Calculated properties

| Crystal | Symmetry | System | Method | Remark | Result | experimental value |
|---|---|---|---|---|---|---|
| (010)-oriented Sn8AuPd surface | C222, orthorhombic | 11.6 Å thin film | DFT (PBE) | doubtful | electronic density of states near the Fermi level (within about 0.2 eV) 0.445 states/eV per atom | - |
| TiSi | - | (100) film, about 7 Å thick, with Hf for the outermost Ti | DFT (PBEsol) | - | electronic density of states near the Fermi level (within about 0.2 eV) 0.514 states/eV per atom | - |
| InGaSeTe | R3m | - | PBE+D3 | doubtful | G_VRH 14.82 GPa; Hill-averaged Young's modulus 37.10 GPa; single-crystal elastic constant C11 61.16 GPa; single-crystal elastic constant C12 17.87 GPa; single-crystal elastic constant C13 10.79 GPa; single-crystal elastic constant C33 33.97 GPa | - |
| Zn2Cd3MgO6 | P3m1, trigonal | Cu dopant on a Zn site (site 2 of 2), dopant: Cu, 25% | DFT (PBEsol) | doubtful: the moment doesn't fit the electron count, so bands are partly filled on this k-mesh | calculated occupied-unoccupied gap 0.000 eV | - |
| ordered Tl2Ge0.5Sn0.5F6 | P-3m1, trigonal | neutral F vacancy (next to 1 Sn), supercell size: 36 atoms | r2SCAN meta-GGA | doubtful | calculated maximum gap around the Fermi energy 1.871 eV | - |
| SnZrS4 | P2/m, monoclinic | nanosheet, 2 monolayers | rev-vdW-DF2 | - | ionization potential (IP) 6.77 eV | - |
| TiSiO4 | Cmmm | (100) surface, 6.2 Å film | DFT (PBEsol) | - | ionization potential (IP) 7.83 eV | - |
| MoGeSi | I4mm, tetragonal | - | DFT (PBEsol) | - | electronic density of states near the Fermi level (within about 0.2 eV) 0.126 states/eV per atom; G_VRH 161.3 GPa; Hill-averaged Young's modulus 380.8 GPa; single-crystal elastic constant C11 364.1 GPa; single-crystal elastic constant C12 125.3 GPa; single-crystal elastic constant C13 95.55 GPa | - |
| Al4NiCo3 | Im-3m, cubic | Mn dopant on a Ni site, 1 out of 4 | DFT (PBE) | - | electronic density of states near the Fermi level (within about 0.4 eV) 0.573 states/eV per atom; spin polarisation near the Fermi level 12.66 %; net μ_spin per cell 1.928 μ_B; maximum spin magnetic moment on a single atom 0.268 μ_B | - |
| ScInN2 | P4/nmm | neutral Sc vacancy, 32-atom cell | HSE06 hybrid DFT | - | calculated maximum gap around the Fermi energy 1.312 eV; calculated occupied-unoccupied gap 0.000 eV | - |
| beta-Si3N4 | P63/m | (0001) surface, 7.3 Å film | non-SCC DFTB (tight binding) | - | surface energy σ 1.63 J/m^2 | Si3N4 (phase not stated): mean surface energy 1.8 J/m² (powder, clean, not oxidised) |
| MgO | - | F dopant on an O site, 1 out of 16 | DFT (PBEsol) | - | lattice parameter a 4.258 Å; mean distance between the dopant and its 6 nearest neighbours 2.219 Å; volumetric strain based on volume per atom 3.456 % | - |
| Cu2ScGaO4 | P-3m1 | Sn substituting for Sc, 1 in 4 | DFT (PBE) | - | substitution energy 6.52 eV | - |
| SnO2 | P3121 | (0001) surface, 8.3 Å film | PBE+D3(BJ) | - | ionization potential (IP) 7.22 eV | SnO2 (rutile, P42/mnm): ionisation energy 8.5 eV |
| InS | R3m, rhombohedral | nanosheet, 4 monolayers | revPBE+D3(BJ) | doubtful | ionization potential (IP) 5.96 eV | - |
| (110)-oriented PtLu2Li surface | Fm-3m, cubic | 7.2 Å thin film | r2SCAN meta-GGA | - | work function Φ 3.46 eV | - |
| Al3Ti4Si5 | Cm, monoclinic | - | MACE-MPA-0 (machine-learned potential) | - | G_VRH 87.75 GPa; Hill-averaged Young's modulus 214.5 GPa; highest Γ-point phonon frequency of the simulation cell 403.8 1/cm; enthalpy of mixing ΔH_mix from the Cmcm end members TiSi2 and TiAl2 9.097 meV/atom; Poisson's ratio (Hill) 0.222; isotropic aggregate V_P 7.974 km s⁻¹ | - |
| GeBi2Sb2Te7 | P3m1 | I substituting for Te (site 5 of 7), 1 in 21 | PET-OMat-S (machine-learned potential) | doubtful: it includes the strain energy of another functional's geometry | substitution energy -0.20 eV | - |
| o-RuZrP | - | - | DFT (PBEsol) | - | calculated band gap 0.00 eV | band gap 0 eV (a metal, no gap) |
| Ti2Hf4C3N3 | C2/m, monoclinic | B dopant on a C site (next to 2 Hf and 4 Ti), dopant: B, 11.1% | DFT (PBEsol) | - | electronic density of states near the Fermi level (within about 0.4 eV) 0.257 states/eV per atom | - |
| ordered In0.5Ga0.5As | P3m1, trigonal | - | DFT (PBEsol) | - | lattice parameter a 4.140 Å; lattice constant c 6.846 Å; density 5.465 g/cm3; mean nearest-neighbor separation 2.502 Å; average distance between In and its 4 nearest neighbours 2.599 Å | - |
| Mg3P2 | Pn-3m | - | PW91 | - | hole eff. mass (directional harmonic avg.) 0.635 m₀ | - |
| Ga2AsBi | C222 | neutral Ga interstitial, under -1.5% of biaxial strain in the (110) plane (on the ordered crystal's own axes), 32-atom cell, from the pure elements | PBE+D3 | doubtful: it includes the strain energy of another functional's geometry | E_form 1.16 eV | - |
| (100)-oriented Be4CdSe5 surface | I-4m2, tetragonal | 5.6 Å thin film | DFT (PBEsol) | - | ionization potential (IP) 5.12 eV | - |